Q: What does GGA-PBE give for cubic strontium chromium rhenium oxide (space group Fm-3m, No. 225) ((111) biaxial strain, ε∥ = +3%, ε⊥ = 0) (remark: doubtful)?
A: The DOS near EF (about ±0.2 eV) is 0.277 states/eV per atom, the spin polarisation near the Fermi level is -99.93 %, the largest on-site spin moment is 2.424 μ_B, the elastic strain energy is 24.11 meV atom⁻¹ and the average in-plane stress (tensile positive) is 10.25 GPa.

Q: What does GGA-PBEsol give for tetragonal FePtNi3 (space group I4mm, No. 107)?
A: The DOS near EF (about ±0.2 eV) is 1.317 states/eV per atom, the spin polarisation near the Fermi level is -68.71 % and the largest on-site spin moment is 2.789 μ_B.

Q: What does GGA-PBE give for PdGe (space group Pmma)?
A: The DOS near EF (about ±0.2 eV) is 0.359 states/eV per atom.

Task: estimate the DFT-LDA result for hexagonal MoVP2I2 (space group P-6m2, No. 187) (pressure: 0.5 GPa).
Answer: DOS near EF (about ±0.2 eV) 1.066 states/eV per atom, spin polarisation near the Fermi level 42.11 % and largest on-site spin moment 1.236 μ_B

Task: estimate the GGA-PBE result for CsCl-type ruthenium monoaluminide.
Answer: DOS near EF (about ±0.2 eV) 0.820 states/eV per atom and mean Fermi velocity ⟨vF⟩ 5.409 10⁵ m/s

Q: What does TPSS give for tetragonal Ba2TiTaO6 (space group P4/mmm, No. 123) (uniaxial strain ∥ [001]: +2.4%)?
A: The DOS near EF (about ±0.2 eV) is 0.240 states/eV per atom.

Q: What does DFT-LDA give for collapsed tetragonal calcium iron arsenide?
A: The DOS near EF (about ±0.2 eV) is 0.485 states/eV per atom.

Q: What does GGA-PBEsol give for trigonal MnRuCo2Pb2 (space group P-3m1, No. 164) (uniaxial strain ∥ [1-100]: +1.5%)?
A: The DOS near EF (about ±0.2 eV) is 0.575 states/eV per atom, the spin polarisation near the Fermi level is 20.98 % and the largest on-site spin moment is 3.514 μ_B.

Task: estimate the GGA-PBEsol result for orthorhombic PtNiSi2 (space group Pmc21, No. 26) (+3% shear deformation between [100] and [010]).
Answer: DOS near EF (about ±0.2 eV) 0.238 states/eV per atom, elastic strain energy 4.052 meV atom⁻¹ and σ_shear 3.243 GPa

Task: estimate the r²SCAN result for orthorhombic HfTiSi4 (space group F222, No. 22).
Answer: DOS near EF (about ±0.2 eV) 0.326 states/eV per atom

Q: What does GGA-PBE give for cubic RbW2O6 (space group Fm-3m, No. 225)?
A: The DOS near EF (about ±0.2 eV) is 0.148 states/eV per atom.

Task: estimate the GGA-PBEsol result for FeB-type TiSi (space group Pnma) (+1.2% biaxial strain in the (100) plane).
Answer: DOS near EF (about ±0.2 eV) 0.320 states/eV per atom

Task: estimate the GGA-PBE result for trigonal TiTaN2 (space group P3m1, No. 156).
Answer: DOS near EF (about ±0.2 eV) 0.721 states/eV per atom and mean Fermi velocity ⟨vF⟩ 2.719 10⁵ m/s

Q: What does GGA-PBE give for monoclinic NiAuSn6Bi2 (space group C2, No. 5) (-1.5% (010) biaxial strain)?
A: The DOS near EF (about ±0.2 eV) is 0.449 states/eV per atom.

Q: What does AM05 give for B2 nickel monoaluminide?
A: The DOS near EF (about ±0.2 eV) is 0.417 states/eV per atom, the mean Fermi velocity ⟨vF⟩ is 7.288 10⁵ m/s, the GH is 79.44 GPa, the Hill-averaged Young's modulus is 206.8 GPa, the energy per atom referenced to the CuPt-type structure is -262.9 meV atom⁻¹ and the VRH Poisson's ratio is 0.302.
As measured, it has a shear modulus of 71.5 GPa (B2, 298 K), a Young's modulus of 188 GPa and a Poisson's ratio of 0.307.

Task: estimate the GGA-PBE result for orthorhombic Zn2CrGe2 (space group Imm2, No. 44).
Answer: DOS near EF (about ±0.2 eV) 0.331 states/eV per atom, spin polarisation near the Fermi level -26.90 % and largest on-site spin moment 1.980 μ_B